## PtPdNi₂Si₄ [Pm, #6]
GGA-PBEsol results
E_form: -0.64 eV/atom

## Mo₂Co₃Pd₃ [Pmmm, #47]
GGA-PBEsol results
E_form: 0.11 eV/atom

## ordered ZrS₁.₅Se₀.₅, free-standing 2D crystal
rVV10 results
E_form: -1.50 eV/atom

## MnRhNiSi [F-43m, #216]
RPBE results
E_form: -0.47 eV/atom

## TiMo2SnTe8 [C2/m]
GGA-PBEsol results
E_form: -0.23 eV/atom

## SbO2 [Fm-3m]
PBE+D3 results
E_form: -1.06 eV/atom
measured: SbO2 (Pna21): formation enthalpy = -453.6 kJ/mol (298 K, Kubaschewski thermochemical tables)

## TaWMo₂Si₈ [I-4m2, #119]
SCAN results
remark: doubtful: it includes the strain energy of another functional's geometry
E_form: -0.36 eV/atom

## YAlN2 [P4/mmm]
GGA-PBEsol results
E_form: -1.17 eV/atom

## Fe₂PtPd [Pmmm, #47]
GGA-PBEsol results
E_form: -0.14 eV/atom

## In₄N₃As [Pmm2, #25]
GGA-PBEsol results
E_form: 0.05 eV/atom

## LiPdO₆Cl [P312, #149]
RPBE results
E_form: 0.05 eV/atom

## GaScO3 [R-3c]
WC results
E_form: -2.72 eV/atom

## Ge₂InSbTe₅ [Cm, #8]
MACE-MPA-0 (machine-learned potential) results
E_form: -0.14 eV/atom

## Sc₃NTe₃ [P-62m, #189]
r²SCAN results
remark: doubtful: it includes the strain energy of another functional's geometry
E_form: -1.38 eV/atom

## TaWSe₄ [P-6m2, #187]
PBE+D3(BJ) results
E_form: -0.68 eV/atom

## ordered In₀.₂₅Ga₀.₃₇₅Sc₀.₃₇₅N [Pm, #6]
LDA results
remark: doubtful: it includes the strain energy of another functional's geometry
E_form: -1.05 eV/atom